Computed values

## Fe₃MoSr₄O₁₂ [No. 123], -1.5% [100] uniaxial strain
GGA-PBEsol results
average DOS within approximately ±0.4 eV of the Fermi level: 0.308 states/eV per atom
degree of spin polarisation around E_F: -32.70 %
largest single-site spin moment (m_max): 2.988 μB
uniaxial stress (tension positive): -2.444 GPa

## Li3AuO2 [R-3c]
GGA-PBE results
cell volume per atom: 12.0 Å³ per atom

## AgCsF₃ [No. 140], biaxially strained by -2.4% in the (100) plane
r²SCAN results
cell volume per atom: 17.1 Å³ per atom
observed: unstrained AgCsF3 (I4/mcm): volume 17.94 Å³/atom (diffraction)

## GaTi₆Sb [No. 187], 10 GPa
r²SCAN results
length of lattice vector a: 5.651 Å
lattice constant c: 4.587 Å
ρ_calc: 6.266 g/cc
average distance from each atom to its closest neighbor: 2.806 Å
shortest Sb–neighbor distance in the first coordination shell: 2.819 Å
longest Sb bond length in the first coordination shell: 2.826 Å